Simulation summary

Within r2SCAN, LiMg2N3Sr2 in #156 is found to have an average volume per atom of 14.3 A^3/atom.

Within PBE, Ce3Ga5 in Cmcm is found to have an average volume per atom of 22.7 A^3/atom.

CuNi4O8 in #8 was studied in r2SCAN, where its average volume per atom equals 9.4 A^3/atom.

In the lab, Li3N (P6/mmm) shows a volume of 11.36 Å³/atom (diffraction). Li3N in Pm-3m was studied in r2SCAN, where its average volume per atom equals 14.4 A^3/atom.

As measured, AuBr3Rb (C2/m) has a volume of 33.93 Å³/atom (diffraction). AuBr3Rb in #12 was studied in r2SCAN, where its average volume per atom equals 34.2 A^3/atom.

Ge5I10Sn2Te2 in #164 was studied in r²SCAN+rVV10, where its average volume per atom equals 35.3 A^3/atom.

Within r2SCAN, CdHSbSr in #186 is found to have an average volume per atom of 24.7 A^3/atom.

LaSbTe in P4/nmm was studied in r²SCAN+rVV10, where its average volume per atom equals 31.2 A^3/atom.